First-principles data

Compound  Space group  Case  Functional  Average volume per atom [Å3/atom]  measured
monoclinic ZnC4H4Se4  C2  -  GGA-PBEsol  18.2  -
monoclinic CuNiGe3O8  Cm  (100) plane strained biaxially by -1.5%  PET-OMat-S (machine-learned potential)  10.5  -
hexagonal aluminum antimonide  P6_3/mmc  (0001) plane strained biaxially by -2%  rMS-RPBEl  23.2  unstrained AlSb (F-43m): volume = 28.86 Å³/atom (diffraction)
hexagonal LaIr  P6_3/mmc  -  HSEsol  24.3  -
Ca2RhCuN  P4/mmm  -  r²SCAN  18.5  -
KAgCu2Br4  I222  -  HSE  30.5  -
Nb2CrRu  Fm-3m  -  GGA-PBEsol  14.9  -
L12 TiIr3  Pm-3m  under 5 GPa  r²SCAN  14.1  TiIr3 (Pm-3m) at ambient pressure: volume = 14.36 Å³/atom (diffraction)